DFT results

Q: What does vdW-DF-cx give for a (100) slab of titanium dioxide(B) (17.5 Å film) (remark: doubtful: a label or description may not fit the structure that was computed)?
A: The ionization energy is 5.86 eV.
In experiments on TiO2 (anatase, I41/amd), the ionisation energy is 7.3 eV (valence band maximum relative to vacuum).

Task: estimate the DFT (PBEsol) result for a substitutional In impurity at the Si site in ordered Si0.125Ge0.875 [P3m1] (1 in 4).
Answer: lattice constant a 4.007 Å, lattice constant c 13.18 Å, mean distance from the doped site to its 4 nearest neighbours 2.557 Å and change in volume per atom 1.692 %

Q: What does DFT (PBEsol) give for CoCuGe2 [Pmn21]?
A: The density of states within about 0.4 eV of the Fermi level is 0.433 states/eV per atom.

Q: What does GFN1-xTB (tight binding) give for ordered InP0.5As0.5 [Pmn21]?
A: The shear modulus (Hill average) is 19.63 GPa, the Young's modulus (Hill average) is 53.14 GPa, the Poisson's ratio (Hill average) is 0.353, the Vickers hardness (empirical estimate) is 2.965 GPa, the longitudinal speed of sound in a polycrystal is 4.115 km/s and the transverse speed of sound in a polycrystal is 1.960 km/s.

Task: estimate the PW91 result for a sheet of Ga2SeTe (remark: doubtful).
Answer: electron affinity 3.90 eV

Task: estimate the DFT (PBE) result for a substitutional Sb impurity at the W site in δ-tungsten mononitride [P-6m2] (12.5% Sb).
Answer: density of states within about 0.4 eV of the Fermi level 0.239 states/eV per atom

Q: What does DFT (PBEsol) give for a substitutional Ga impurity at the Si site (4-fold site) in ZrCuSi2 [P4/nmm] (1 in 16) (remark: doubtful)?
A: The density of states within about 0.4 eV of the Fermi level is 0.391 states/eV per atom.

Task: estimate the PBE+D3(BJ) result for Sn2SSe3 [C2/m].
Answer: mean distance from S to its 3 nearest neighbours 2.610 Å

Task: estimate the PBE+D3(BJ) result for a substitutional Nb impurity at the Hf site in HfVS4 [P-3m1] (1 in 4).
Answer: lattice constant a 3.393 Å, lattice constant c 11.17 Å, mean distance from the doped site to its 6 nearest neighbours 2.462 Å and change in volume per atom -2.588 %

Task: estimate the MACE-MPA-0 (machine-learned potential) result for In3PAsSb(010) [Cm] (6.6 Å film).
Answer: surface energy 0.45 J/m²

Q: What does DFT (PBEsol) give for a substitutional Al impurity at the Ti site in a sheet of titanium disulfide (8.33% Al)?
A: The height between the outermost atoms is 2.848 Å, the mean distance from the doped site to its 6 nearest neighbours is 2.405 Å and the change in area per atom is 0.021 %.

Task: estimate the DFT (PBEsol) result for a substitutional Ge impurity at the Sn site in ilmenite-type zinc metastannate (1 in 8).
Answer: lattice constant a 5.278 Å, lattice constant c 14.02 Å, mean distance from the doped site to its 6 nearest neighbours 1.936 Å and change in volume per atom -1.542 %

Task: estimate the r2SCAN meta-GGA result for a 2D form of TiSn2Se6 [R-3] (2 layers) (remark: doubtful: the cells may differ in a second way, such as a distortion that only some of them made, so their differences needn't come from the stated change).
Answer: computed smallest direct gap 0.478 eV

Q: What does DFT (PBEsol) give for NaLiSe [F-43m]?
A: The computed smallest direct gap is 2.394 eV.

Q: What does DFT (PBEsol) give for a substitutional S impurity at the Br site in H2Cd2O2BrCl [P3m1] (25% S)?
A: The lattice constant a is 3.658 Å, the lattice constant c is 10.54 Å, the mean distance from the doped site to its 6 nearest neighbours is 2.730 Å and the change in volume per atom is -0.695 %.

Task: estimate the DFT-LDA result for copper(110) (6.2 Å film).
Answer: work function 4.69 eV
As measured, the (110) surface of Cu (Fm-3m) has a work function of 4.5 eV (single crystal, (110) face, angle-resolved photoemission).

Q: What does PBE0@PBE give for silica [I41/amd]?
A: The computed smallest direct gap is 9.322 eV.
As measured, SiO2 (P42/mnm) has an optical gap of 8.75 eV (single crystal, 290 K, optical absorption threshold).

Task: estimate the SevenNet-l3i5 (machine-learned potential) result for a neutral K vacancy defect (site 1 of 2) in K3TaNb2O9 [Amm2] (30-atom cell, from the pure elements).
Answer: formation energy 4.06 eV

Q: What does DFT (PBE) give for In2Al3GaN6 [P1]?
A: The hole mass (harmonic mean over directions) is 0.543 m_e.

Task: estimate the DFT (PBE) result for Al2NP [P-4m2].
Answer: formation energy -0.77 eV per atom

Task: estimate the DFT (PBEsol) result for a 2D form of In6TeSe3S2.
Answer: electron affinity 4.61 eV

Task: estimate the DFT (PBE) result for a substitutional N impurity at the O site (site 5 of 6) in Mg2CdZn3O6 [P3m1] (1 in 18).
Answer: substitution energy 4.43 eV

Q: What does rSCAN give for GaInAsBi [R3m] (remark: doubtful: it includes the strain energy of another functional's geometry)?
A: The formation energy is -0.19 eV per atom.

Q: What does PW91 give for MgZnNF(11-20) [P-6m2] (3.5 Å film)?
A: The electron affinity is 2.76 eV.